Calculated properties

With HSE03, we obtain for D019 SnNi3 (10-10) (9.1 Å thin film) a computed band gap of 0.00 eV. Experimentally, bulk SnNi3 (P63/mmc) has a band gap of 0 eV (a metal, no gap).

With HISS, we obtain for FeSrO6I (space group P312) (remark: not the ground state) a computed band gap of 4.14 eV.